Y₃CoAlS₇ (P6₃)
functional: PBEsol
largest single-site spin moment (m_max): 0.770 Bohr magnetons

Cs2LiCrH6 (P-3m1), on the lattice of Rb2LiCrH6
functional: PBEsol
largest single-site spin moment (m_max): 2.852 Bohr magnetons
spin-orbit-induced magnetic anisotropy energy (positive for an easy axis): -0.004 meV/atom
magnetocrystalline anisotropy energy density (positive for an easy axis): -0.043 MJ/m³
orbital magnetic moment of the most magnetic element: -0.024 Bohr magnetons

MoVTe4 (P-3m1), -1% biaxial strain in the (0001) plane
functional: r²SCAN+rVV10
largest single-site spin moment (m_max): 1.190 Bohr magnetons
energy relative to the unstrained structure: 2.326 meV/atom
⟨σ∥⟩ (tension positive): -1.433 GPa

Ba₄CuNiF₁₂ (C2/m)
functional: r2SCAN
largest single-site spin moment (m_max): 1.641 Bohr magnetons

MnGeO3 (C2/c), spins ferromagnetic
functional: r2SCAN
largest single-site spin moment (m_max): 4.552 Bohr magnetons
measured: MnGeO3 (C2/c): ordered moment = 4.29 μB (for Mn, 4 K, neutron powder diffraction)

rock salt TbTe, -2% equibiaxial strain in (110)
functional: HSE06
largest single-site spin moment (m_max): 5.978 Bohr magnetons

Sr₂LaRuO₆ (P1̄)
functional: r2SCAN
largest single-site spin moment (m_max): 2.120 Bohr magnetons

FePb₂SeTe₂ (C2/m)
functional: HSE06
largest single-site spin moment (m_max): 3.438 Bohr magnetons

C10H24Cu2N4O8 (P-1), at 2 GPa
functional: r²SCAN+D3(BJ)+SOC
remark: not the ground state
largest single-site spin moment (m_max): 0.607 Bohr magnetons
max. abs. orbital moment on a single atom: 0.043 Bohr magnetons

CrN (I4/mmm)
functional: HSE06
largest single-site spin moment (m_max): 2.728 Bohr magnetons
measured: CrN (phase not stated): ordered moment = 2.4 μB (for Cr, 77 K)

Tl₃MnCl₅ (I4/mcm)
functional: PBEsol+SOC
largest single-site spin moment (m_max): 4.311 Bohr magnetons
max. abs. orbital moment on a single atom: 0.004 Bohr magnetons

Ba₂MnO₃ (P3̄m1)
functional: PBEsol+SOC
largest single-site spin moment (m_max): 4.440 Bohr magnetons
max. abs. orbital moment on a single atom: 0.002 Bohr magnetons

TiFe₂Ge (Fm3̄m), lattice fixed to that of HfFe₂Ge
functional: PBEsol
largest single-site spin moment (m_max): 0.000 Bohr magnetons

MoSbF6 (R-3)
functional: HSE06
remark: doubtful: it relaxed to a cell whose proportions differ from the given one's by over 8%
largest single-site spin moment (m_max): 2.632 Bohr magnetons

Na₂MnF₆ (P3̄1m), ferromagnetic
functional: r²SCAN+rVV10
largest single-site spin moment (m_max): 2.571 Bohr magnetons

Ba₃IrO₆ (Fm3̄m)
functional: r2SCAN
largest single-site spin moment (m_max): 1.684 Bohr magnetons